Task: estimate the r2SCAN result for MoTaC2 (P4/mmm, tetragonal).
Answer: V/N 11 Å3/atom

Task: estimate the PBEsol result for GeSiO4 (P-6m2).
Answer: V/N 19 Å3/atom

Q: What does PET-OMat-S (machine-learned potential) give for PbNi2LaSi (I4mm, tetragonal)?
A: The V/N is 19 Å3/atom.

Q: What does PBEsol give for PbAl2ZrO6 (Imm2)?
A: The V/N is 11 Å3/atom.

Task: estimate the PBEsol result for ordered SnS1.5Se0.5 (Imm2, orthorhombic).
Answer: V/N 24 Å3/atom

Task: estimate the PBE result for NiPtCoFe (P2/m, monoclinic).
Answer: V/N 13 Å3/atom

Task: estimate the rev-vdW-DF2 result for Fe2SeTe (P4mm) (-1.2% biaxial strain in the (001) plane).
Answer: V/N 19 Å3/atom

Task: estimate the PBE result for ZrSnO3 (Pm-3m, cubic).
Answer: V/N 15 Å3/atom

Task: estimate the PET-OMat-S (machine-learned potential) result for MoHf2C3 (P63mc).
Answer: V/N 15 Å3/atom

Task: estimate the rev-vdW-DF2 result for ordered InSe0.75S0.25 (P3m1, trigonal).
Answer: V/N 29 Å3/atom

Q: What does PBE give for NiAs-type TiAs (started as NiAs type)?
A: The V/N is 18 Å3/atom.

Q: What does optB88-vdW give for ordered SnSe0.5Te1.5 (P3m1, trigonal)?
A: The V/N is 33 Å3/atom.

Q: What does PBE give for FePt2Ni (P4/mmm)?
A: The V/N is 14 Å3/atom.

Q: What does MACE-MPA-0 (machine-learned potential) give for BiSb3Se2Te4 (Cm, monoclinic) (+1.6% biaxial strain in the (001) plane)?
A: The V/N is 34 Å3/atom.

Task: estimate the MACE-MPA-0 (machine-learned potential) result for ZnHgBa2O4 (P2, monoclinic) (+4.5% biaxial strain in the (100) plane).
Answer: V/N 20 Å3/atom

Q: What does PBE+U give for CrLi2O2F (C2/m, monoclinic)?
A: The V/N is 9 Å3/atom.

Task: estimate the PET-OMat-S (machine-learned potential) result for hexagonal-diamond Ge (P63/mmc) (+1.6% uniaxial strain along [11-20]).
Answer: V/N 24 Å3/atom
As measured, unstrained Ge (Fd-3m) has a volume of 22.64 Å³/atom (298 K, diffraction).

Q: What does SevenNet-l3i5 (machine-learned potential) give for Mn2Sb (P4/nmm, tetragonal) (remark: not the ground state)?
A: The V/N is 17 Å3/atom.
In experiments on it, the volume is 18.17 Å³/atom (diffraction).

Task: estimate the MACE-MPA-0 (machine-learned potential) result for CrMoW2N4 (P-3m1, trigonal) (+0.75% uniaxial strain along [11-20]).
Answer: V/N 10 Å3/atom

Task: estimate the PBEsol result for Pb7S4Se3 (R3m, rhombohedral).
Answer: V/N 27 Å3/atom

Task: estimate the PBE+U result for WLiO3 (Pm-3m, cubic).
Answer: V/N 12 Å3/atom

Task: estimate the PET-MAD-S 1.6 (machine-learned potential) result for InAlTe2 (R-3m) (-1.2% uniaxial strain along [11-20]).
Answer: V/N 28 Å3/atom

Q: What does PBE give for ZnSiN2 (R-3m) (-3% biaxial strain in the (0001) plane)?
A: The V/N is 8 Å3/atom.

Task: estimate the PET-MAD-S 1.6 (machine-learned potential) result for Li3Al2 (R-3m) (+2% biaxial strain in the (0001) plane).
Answer: V/N 17 Å3/atom

Task: estimate the PET-OMat-S+D3(BJ) (machine-learned potential) result for γ-InSe (-1.6% uniaxial strain along [11-20]).
Answer: V/N 29 Å3/atom

Q: What does PBEsol give for RuSrO3 (I4/mcm, tetragonal) (-0.75% biaxial strain in the (001) plane)?
A: The V/N is 12 Å3/atom.
Experimentally, unstrained RuSrO3 (Pnma) has a volume of 12.08 Å³/atom (diffraction).

Q: What does PET-OMat-S (machine-learned potential) give for ordered NbAs0.375P0.625 (Cm, monoclinic) (+2% biaxial strain in the (001) plane)?
A: The V/N is 17 Å3/atom.

Task: estimate the PET-OMat-S (machine-learned potential) result for Ga2AlSb2As (P3m1).
Answer: V/N 28 Å3/atom

Q: What does rigid-ion Morse (force field) give for SnGeSi2O8 (Cmm2) (-1.6% biaxial strain in the (100) plane)?
A: The V/N is 9 Å3/atom.

Task: estimate the r2SCAN result for ScPO4 (I-4, tetragonal).
Answer: V/N 22 Å3/atom
Measurements on ScPO4 (I41/amd) find a volume of 10.43 Å³/atom (diffraction).

Task: estimate the PBEsol result for AlNbP2Cl2 (P2/m).
Answer: V/N 18 Å3/atom

Task: estimate the PBEsol result for Zn3Cu3P4 (P-43m, cubic).
Answer: V/N 16 Å3/atom